With DFT (LDA), we obtain for a magnesium-for-cobalt substitution (12-fold site) in Co4N [Pm-3m, No. 221] (3.12% Mg) a D(E) averaged from about 0.4 eV below to about 0.4 eV above E_F of 1.211 states/eV per atom, a spin polarization near the Fermi level of -58.15 %, a net spin magnetization integrated over the cell of 44.42 μB and a max. atomic spin moment m_s of 1.897 μB.
With DFT-r2SCAN, we obtain for a neutral nickel vacancy defect (site 2 of 5) in VNi14Si [P4/mmm, No. 123] (32-atom cell) (remark: doubtful) an average outward breathing displacement of the defect's nearest neighbours of -0.024 angstrom and a largest host-atom relaxation distance of 0.038 angstrom.
Calculations on TiVMo2Pd2 [Imma] with WC yield a D(E) averaged from about 0.4 eV below to about 0.4 eV above E_F of 0.710 states/eV per atom.
With DFT-HSE06, we obtain for Pd3Al [P4/mbm] a D(E) averaged from about 0.4 eV below to about 0.4 eV above E_F of 0.319 states/eV per atom.
With SOGGA, we obtain for ordered WSe1.5Te0.5 [Pm, No. 6] a D(E) averaged from about 0.2 eV below to about 0.2 eV above E_F of 0.177 states/eV per atom.
Calculations on UMnO4 [Imma, No. 74] with DFT-PBEsol yield a unit-cell edge length a of 6.591 angstrom, a b lattice parameter of 6.883 angstrom and a unit-cell parameter c of 6.483 angstrom. In the lab, it shows a = 6.645, b = 6.983, c = 6.749 Å (on the paper's own axes).
With HSEsol, we obtain for a (100) slab of ZrNb2C2 [Immm, No. 71] (4.8 Å film) a WF of 3.52 eV.
With DFT-HSE06, we obtain for a mercury-for-zinc substitution in MnZnGa2 [P4/mmm, No. 123] (1 in 8) a D(E) averaged from about 0.4 eV below to about 0.4 eV above E_F of 0.222 states/eV per atom, a net spin magnetization integrated over the cell of 0.000 μB and a max. atomic spin moment m_s of 4.186 μB.
With DFT-r2SCAN, we obtain for the (010) surface of Pd2Ni3GeSi3 [Amm2] (5.4 Å film) a D(E) averaged from about 0.2 eV below to about 0.2 eV above E_F of 0.643 states/eV per atom.
With DFT-HSE06, we obtain for a silver-for-palladium substitution in BaPdZn2 [Cmcm, No. 63] (1 in 8) a D(E) averaged from about 0.4 eV below to about 0.4 eV above E_F of 0.419 states/eV per atom.
With DFT-HSE06, we obtain for HfZr2Ga2 [P4/mbm, No. 127] (remark: doubtful: a missing or small moment may come from starting with too little spin, or none) a D(E) averaged from about 0.4 eV below to about 0.4 eV above E_F of 0.827 states/eV per atom.
With DFT-HSE06, we obtain for a (11-20) slab of YNi4ZnSn2 [R-3m, No. 166] (6.3 Å film) a theoretical bandgap of 0.00 eV.
Calculations on a nickel-for-iron substitution in D019 Fe3Ge [P63/mmc, No. 194] (1 in 18) with DFT-r2SCAN yield a D(E) averaged from about 0.4 eV below to about 0.4 eV above E_F of 0.552 states/eV per atom, a spin polarization near the Fermi level of -23.33 %, a net spin magnetization integrated over the cell of 41.29 μB and a max. atomic spin moment m_s of 2.537 μB.
With rMS-RPBEl, we obtain for MnCu3O4 [Fmmm, No. 69] (remark: doubtful: it includes the strain energy of another functional's geometry) a ΔE_f of -0.71 eV/atom.
With GAM, we obtain for a neutral Zn-on-Sn antisite (9-fold site) in Co2ZnSn4 [R-3m] (28-atom cell, from the pure elements) (remark: doubtful: it includes the strain energy of another functional's geometry) a defect formation enthalpy ΔH_f of 0.66 eV.
Calculations on a hafnium-for-titanium substitution in MAX-phase Ti2GaC (1 in 16) with r2SCAN+SOC yield a D(E) averaged from about 0.4 eV below to about 0.4 eV above E_F of 0.352 states/eV per atom.